First-principles data

In4Al2As3Bi3 in P3m1 by DFT-PBEsol => E_f 0.0 eV per atom
gray arsenic, -3% uniaxial deformation along [112̄0], cell otherwise fixed by DFT (LDA) => DOS within ~0.2 eV of E_F 0.092 states/eV per atom, E_strained − E_unstrained 9.910 meV/atom, uniaxial stress (+ tensile, − compressive) -5.053 GPa
Pb₃MgSnTe₅ in #160 by DFT-HSE06 => mean atomic volume 32 A^3/atom
SrCaPt2Ge6 in Amm2, on the lattice of BaSrPt2Ge6 by DFT-PBEsol => DOS within ~0.2 eV of E_F 0.321 states/eV per atom
V₂PdN in #194 by DFT-PBEsol => bulk elastic modulus 239 GPa
ScAl₂N₃ in #119 by DFT-PBEsol (remark: without LO-TO splitting) => top zone-centre optical mode 744 cm-1
Sc₂YAlN₄ in #99 by DFT-r2SCAN (remark: doubtful: two programs disagree under PBEsol; without LO-TO splitting) => top zone-centre optical mode 778 cm-1
SnBr2 in C2/m, on the lattice of SnCl2 by HISS => theoretical lowest direct band-gap energy E_dir 2.488 eV [experiment: unstrained SnBr2 (Pnma): band gap = 3.5 eV (single crystal, 300 K, optical absorption)]
Ti₂W₂C₃ in #12 by MACE-MPA-0 (machine-learned potential) => E_f -0.6 eV per atom
TaNbCo₃Cu in #160, (0001) biaxial strain, ε_∥ = +3%, ε_⊥ = 0 by DFT-HSE06 => DOS within ~0.2 eV of E_F 0.424 states/eV per atom, E_strained − E_unstrained 33.81 meV/atom, ⟨σ_∥⟩ (tension positive) 13.18 GPa
ordered Mg₀.₂₅Cd₀.₇₅Te in #156, +2% uniaxial deformation along [11̄00], cell otherwise fixed by RS-DDH => theoretical lowest direct band-gap energy E_dir 1.811 eV
SrMg2AsP in P-3m1, 2 + 2 superlattice by PET-MAD-S 1.6 (machine-learned potential) => directionally averaged lattice thermal conductivity κ_L at 300 K 5.300 W/(m K), phonon thermal conductivity κ_ph in the plane normal to c at 300 K 6.151 W/(m K), c-axis lattice thermal conductivity at 300 K 3.596 W/(m K), directionally averaged lattice thermal conductivity at 300 K without isotope scattering 5.369 W/(m K)